DFT results

formula & symmetry & case & method & calculated energy band gap [eV] & observed \\
\hline
B$_2$MoSc & Amm2 & (010) face, slab thickness = 6.5 Å & HSE06 & 0.00 & - \\
orthorhombic GeMgN$_2$ & Pna2$_1$ & - & HSE06 & 4.23 & GeMgN2 (Pna21): band gap 4.28 eV (film, optical transmittance) \\